Calculations on Ge3Cl8 [No. 219] (at 4 GPa) with evGW0@r²SCAN yield a computed band gap of 6.6 eV.
With SCAN, we obtain for IrRu3Zr2Si2Ge [No. 38] a DOS within ~0.2 eV of EF of 0.448 states/eV per atom.
Calculations on SnZn2Ru3 [No. 164] with PBEsol yield a density of 10.72 g/cm^3, a ⟨dNN⟩ of 2.593 Å, a cell length a of 4.312 Å, a lattice constant c of 5.317 Å and an avg. 1NN shell distance (Ru site) of 2.789 Å.
With r²SCAN+SOC, we obtain for ScAgZn4 [P63mc] an E_f of -0.2 eV atom⁻¹.
With HSE06, we obtain for GaCu2Ca [No. 166] (on the lattice of CaCu2Al) a computed band gap of 0.0 eV.
With BEEF-vdW, we obtain for Zn3Hg2Pb3S8 [No. 156] (remark: doubtful: it includes the strain energy of another functional's geometry) an E_f of -0.4 eV atom⁻¹.
With HSE06+D3, we obtain for C6H7NSe3 [No. 11] an electron band mass of 1.53 m_0.
Calculations on Cs3PoF [No. 221] with r2SCAN yield a K0 of 17 GPa.
Calculations on TaTi2S2Se4 [Cm] (-1.5% biaxial strain in the (001) plane) with HSEsol yield a computed band gap of 0.0 eV.
With PBEsol, we obtain for Fe4Ir2GaSn [P-4m2] (on the lattice of Fe4Ir2GaGe) a DOS within ~0.2 eV of EF of 0.478 states/eV per atom, a spin polarization near EF of -27.66 %, a G_Hill of 79.67 GPa, an isotropic Young's modulus in the Voigt–Reuss–Hill (VRH) scheme of 218.7 GPa, an elastic stiffness constant C11 of 436.3 GPa and an elastic stiffness constant C12 of 152.2 GPa.
With rev-vdW-DF2, we obtain for ZrNb2SeTe5 [No. 156] (+1.2% biaxial strain in the (0001) plane) a DOS within ~0.2 eV of EF of 0.672 states/eV per atom, an energy relative to the unstrained structure of 2.610 meV/atom and an average in-plane stress (tensile positive) of 1.265 GPa.
Calculations on BiLuSr2O6 [No. 12] with WC yield a computed band gap of 1.7 eV.
With rev-vdW-DF2, we obtain for HfZrSe2Te2 [No. 10] an E_f of -1.1 eV atom⁻¹.
Calculations on BiAg3Se4 [No. 215] with rSCAN yield a DOS within ~0.2 eV of EF of 0.560 states/eV per atom.
With MGGAC, we obtain for Au3SO4F [No. 215] a computed band gap of 0.0 eV.
Calculations on Sn2GePb [No. 187] with PBEsol yield a volume of 33 Å^3/atom.
With HSE12, we obtain for Cu4Si [I4/m] (+1% uniaxial strain along [110], other dimensions held) a DOS within ~0.2 eV of EF of 0.163 states/eV per atom.
Calculations on AlIn3N2As2 [No. 6] with r2SCAN (remark: doubtful: a label or description may not fit the structure that was computed) yield an avg. 1NN shell distance (In site) of 2.349 Å.
With r2SCAN, we obtain for Ta2CaK2O7 [No. 139] an E_f of -3.0 eV atom⁻¹.
Calculations on C16H6N4O4 [No. 4] (at 4.5 GPa) with r²SCAN+D3(BJ) yield a distance from O to its farthest first-shell neighbor of 1.228 Å and a ΔV/V of -15.25 %.
With r2SCAN, we obtain for M-type lutetium tantalate (+2% biaxial strain in the (100) plane) (remark: doubtful) an electron band mass of 1.51 m_0.
Calculations on Cd2ZnCo2La4 [No. 6] with WC yield a DOS within ~0.2 eV of EF of 0.862 states/eV per atom.
With LDA, we obtain for Sn2Zn2Sr [No. 11] a volume of 23 Å^3/atom.
Calculations on ZnIn2N [No. 63] with BEEF-vdW (remark: doubtful: it includes the strain energy of another functional's geometry) yield an E_f of 0.4 eV atom⁻¹.
With PBEsol, we obtain for Ca2P2O7 [C2/m] an electron band mass of 0.51 m_0.
With rev-vdW-DF2, we obtain for NbPtS2Se2 [Cm] an E_f of -0.7 eV atom⁻¹.
Calculations on ScBr2I [No. 194] with r2SCAN yield an E_f of -1.4 eV atom⁻¹.
Calculations on PdZr2S6 [No. 2] with MS-B86bl yield an electron band mass of 0.41 m_0.
Calculations on C22H14N2 [No. 14] (at 4 GPa) with optB86b-vdW yield a hole effective mass (harmonic mean over directions) of 1.715 m_0.
Calculations on copper aluminum ditelluride [No. 6] with HSE06+D3(BJ) yield a computed minimum direct band gap of 1.524 eV. Experiment gives CuAlTe2 (I-42d) a band gap of 2.18 eV (single crystal, 80 K, absorption edge from transmission and reflection).
Calculations on In2GaBNP3 [P1] with HSE06 yield a distance from In to its farthest first-shell neighbor of 2.663 Å.
With OFR2, we obtain for NiPt2Cu3 [Pmmm] a volume of 13 Å^3/atom.